| Crystal | Space group | Case | Method | Remark | Volume [Å^3/atom] | experiment |
|---|---|---|---|---|---|---|
| InGa2As3 | Imm2 | 2 GPa | r2SCAN | - | 23.9 | - |
| HfGe3O8 | C2/m | - | PBEsol | - | 10.1 | - |
| AgZnSi | P-6m2 | - | PBE | - | 17.1 | - |
| osmium monosilicide (OsSi) | P63/mmc | initialized in the NiAs-type phase | PET-OMAD-S (machine-learned potential) | - | 14.4 | OsSi (P213): volume = 13.22 Å³/atom (diffraction) |
| lithium orthosilicate (Li4SiO4) | P-1 | - | MACE-MPA-0 (machine-learned potential) | - | 9.6 | - |
| ordered W0.25Mo0.75N | C2/m | biaxial ε∥ = +0.75%, (001) plane | PBE | - | 10.2 | - |
| HfMnPb2Si2 | C2/m | - | PBEsol | - | 20.0 | - |
| Sc2InAlN4 | Cm | 5 GPa | PET-OMat-S (machine-learned potential) | - | 10.9 | - |
| WSeTe | P63mc | - | r2SCAN+D3(BJ) | - | 22.8 | - |
| Pb2HfSnO6 | Pmm2 | under uniaxial strain of -0.8% in the [100] direction | PET-OMAD-S (machine-learned potential) | - | 13.8 | - |
| SnGe | P63/mmc | - | GFN1-xTB (tight binding) | doubtful: it relaxed to a cell whose proportions differ from the given one's by over 8% | 21.3 | - |
| ordered AlP0.5Sb0.5 | R3m | - | SevenNet-0 (machine-learned potential) | - | 24.8 | - |
| ordered InP0.8Sb0.2 | R3m | biaxial ε∥ = -2%, (0001) plane | PET-OMat-S (machine-learned potential) | - | 27.5 | - |
| sodium niobate (NaNbO3) | R3c | - | PBEsol | - | 11.9 | volume = 11.93 Å³/atom (84 K, diffraction) |
| Hf3Ru2CoAs3 | Amm2 | - | PBE | - | 15.9 | - |
| ordered W0.6Mo0.4Si2 | C2/m | - | PBEsol | - | 13.3 | - |
| CuAl2-type Ta2Ni | I4/mcm | - | EAM (force field) | - | 15.4 | volume = 15.69 Å³/atom (diffraction) |
| zincblende indium nitride | - | - | AM05 | - | 15.9 | InN (P63mc): volume = 15.39 Å³/atom (diffraction) |
| AlCu | P-6m2 | - | MACE-MPA-0 (machine-learned potential) | - | 13.5 | AlCu (C2/m): volume = 14.03 Å³/atom (diffraction) |
| MnCoPd3Ni3 | P-4m2 | under uniaxial strain of -1% in the [001] direction | SevenNet-l3i5 (machine-learned potential) | - | 12.9 | - |
| wurtzite indium antimonide | - | starting from the wurtzite structure | PBE+D4 | - | 35.0 | InSb (F-43m): volume = 33.85 Å³/atom (diffraction) |
| Ca3SiSe | P3m1 | - | vdW-DF-cx | - | 28.0 | - |
| SnSiO4 | I-4 | -0.5% biaxial strain in the (110) plane | PET-OMAD-S (machine-learned potential) | - | 17.7 | - |
| Mn3Ge | P63/mmc | - | AM05 | - | 11.5 | - |
| ordered Mg0.5Zn0.5O | R-3m | - | PBEsol | - | 9.5 | - |
| AgCu11Al4 | P-4m2 | 6 GPa | PBE | - | 12.5 | - |
| L12 FeCu3 | Pm-3m | - | r2SCAN | not the ground state | 11.9 | - |
| Pb3ZrTi2O9 | Pmm2 | - | PBEsol | - | 13.3 | - |
| SiNbTa2O8 | P-4m2 | - | PBE | - | 10.6 | - |
| TaVRe | Imma | - | PET-OMAD-S (machine-learned potential) | - | 15.3 | - |
| α-sodium disulfide | - | 0.5 GPa | PBE | - | 22.5 | NaS (R-3m) at ambient pressure: volume = 26.23 Å³/atom (diffraction) |
| LaIr3 | R-3m | 16 GPa | LDA | - | 16.9 | - |